Computed values

Formula; Symmetry; System; Theory; Remark; Result; experiment
Zr2CrZn (110); #123; 11.5-Å-thick slab; PBEsol; -; "density of states N(E) averaged over approximately EF ± 0.2 eV 1.076 states/eV per atom; spin polarization P close to the Fermi level -15.17 %; largest on-site spin moment 2.061 Bohr magnetons"; -
PdSbF6 (001); #225; 12.5-Å-thick slab; PBEsol; -; work function 6.59 eV; -
MgPd2Zn (110); #123; 6.2-Å-thick slab; LDA; doubtful: it includes the strain energy of another functional's geometry; surface energy σ 1.69 J/m²; -
AgAlO2; P63/mmc; As substituting for Ag, 1 in 8; LDA; -; "computed largest gap near EF 0.615 eV; computed energy separation between the highest filled and lowest empty states 0.000 eV"; undoped AgAlO2 (Pna21): band gap = 2.95 eV (powder)